Computed values

Within HSE06 hybrid DFT, In₂MnSnTe₄ (I-42m) (biaxial ε_∥ = +1.6%, (001) plane) is found to have a magnetic moment per atom of 0.00 μB per atom.
A nanosheet of GeSe (+1.5% uniaxial strain along the shortest lattice vector) was studied in r2SCAN meta-GGA, where its calculated electronic band gap equals 1.05 eV.
Within PW91, ZnSiO₃ (C2/m) (uniaxial strain ε = -2.25% along [010]) is found to have an average volume per atom of 9.7 Å³/atom. In the lab, unstrained ZnSiO3 (C2/c) shows a volume of 11.05 Å³/atom (diffraction).
Within PW91, cubic perovskite SrNbO3 (Pm-3m) (remark: doubtful) is found to have a near-Fermi-level density of states (DOS, window half-width ≈ 0.2 eV) of 0.252 states/eV per atom.
PdF2-type MgF₂ was studied in HSE06@PBE, where its calculated electronic band gap equals 9.67 eV. In the lab, MgF2 (P42/mnm) shows a band gap of 12.0 eV.
WMoTe4 (P21/m) (+1.2% uniaxial strain along [100]) was studied in PBE+D3(BJ), where its ΔE vs. the undeformed cell equals 1.494 meV/atom and its σ_uniaxial (tensile > 0) equals 1.623 GPa.
TaWCrC (P-3m1) (uniaxial strain ε = -2.4% along [0001]) was studied in vdW-DF-cx, where its calculated electronic band gap equals 0.00 eV.
ordered AlAs₀.₅Sb₀.₅ (P3m1) was studied in r2SCAN meta-GGA, where its electron effective mass equals 0.12 m₀.